{"formula": "rhombohedral Sb", "sg": "R-3m", "xc": "DFT (PBE)", "volume per atom [A^3/atom]": 31.9, "lab value": "volume 29.96 Å³/atom (4 K, diffraction)"}
{"formula": "wurtzite GaN", "sg": "P63mc", "xc": "DFT (PBEsol)", "lowest ω_opt(Γ) (< 0 if imaginary) [cm^-1]": 136.6, "average electronic part of the relative permittivity": 5.909, "direction-averaged n(0)": 2.431, "lab value": "electronic permittivity 5.35 (wurtzite, high-frequency), refractive index 2.33 (wurtzite, visible range)"}
{"formula": "TaZn2", "sg": "P63/mmc", "case": "+1% biaxial strain in the (0001) plane", "xc": "PET-MAD-S 1.6 (machine-learned potential)", "total energy per atom referenced to zero strain [meV/atom]": 2.282, "mean biaxial stress (tension positive) [GPa]": 2.509}
{"formula": "hexagonal PbRu₆Ge", "sg": "No. 187", "xc": "SevenNet-l3i5 (machine-learned potential)", "formation enthalpy [eV atom⁻¹]": 0.33}
{"formula": "monoclinic Zn₂MgTe₃", "sg": "No. 8", "case": "+2% [100] uniaxial strain", "xc": "r2SCAN meta-GGA", "theoretical band gap Eg [eV]": 1.78}
{"formula": "orthorhombic VTaTi₂Si₄", "sg": "No. 47", "case": "+1.5% [010] uniaxial strain", "xc": "r2SCAN meta-GGA", "lattice parameter a [angstrom]": 3.510, "lattice parameter b [angstrom]": 4.459, "cell length c [angstrom]": 7.412, "mass per unit volume [g cm⁻³]": 6.298, "mean nearest-neighbour (NN) spacing [angstrom]": 2.533, "min. Ta–1NN distance [angstrom]": 2.595}
{"formula": "trigonal ScInCu₂O₄", "sg": "No. 164", "case": "+1.5% (11-20) biaxial strain, out-of-plane dimension fixed", "xc": "DFT (PBE)", "effective mass of electrons [m₀]": 0.47}
{"formula": "tetragonal W₄VSi₁₀", "sg": "No. 139", "case": "under 8 GPa", "xc": "DFT (PBE)", "volumetric strain [%]": -3.499}
{"formula": "α-titanium", "case": "+1% (0001) biaxial strain, out-of-plane dimension fixed", "xc": "DFT (PBEsol)", "density of electronic states g(E) within roughly 0.2 eV on either side of the Fermi level [states/eV per atom]": 1.073, "average Fermi velocity [10⁵ m/s]": 2.745, "total energy per atom referenced to zero strain [meV/atom]": 0.953, "mean biaxial stress (tension positive) [GPa]": 2.662}
{"formula": "rhombohedral PbSnNi₃S₂", "sg": "No. 166", "case": "+3% (0001) biaxial strain, out-of-plane dimension fixed", "xc": "DFT (PBE)", "theoretical band gap Eg [eV]": 0.00}
{"formula": "trigonal Al₂GaP₃", "sg": "No. 156", "case": "in the unit cell of GaAl₂As₃", "xc": "DFT (PBEsol)", "lowest ω_opt(Γ) (< 0 if imaginary) [cm^-1]": 88.32, "average electronic part of the relative permittivity": 9.712, "direction-averaged n(0)": 3.116}
{"formula": "rhombohedral Ga₂In₃AsSb₄", "sg": "No. 160", "case": "(0001) in-plane biaxial strain of -2.4%", "xc": "DFT (PBEsol)", "volume per atom [A^3/atom]": 30.0}
{"formula": "monoclinic SnSiGeAs₄", "sg": "No. 3", "case": "(001) in-plane biaxial strain of -1%", "xc": "DFT (PBE)", "theoretical band gap Eg [eV]": 0.00}
{"formula": "monoclinic ZnMg₅O₆", "sg": "No. 12", "xc": "DFT (PBEsol)", "volume per atom [A^3/atom]": 9.4}
{"formula": "orthorhombic Pb₂AsTaO₆", "sg": "No. 25", "case": "in the unit cell of Pb₂SbTaO₆", "xc": "r2SCAN meta-GGA", "theoretical direct band gap [eV]": 1.827}
{"formula": "monoclinic V₃HfO₈", "sg": "No. 12", "xc": "DFT (PBEsol)", "mean V-site bond distance (CN = 6) [angstrom]": 1.926}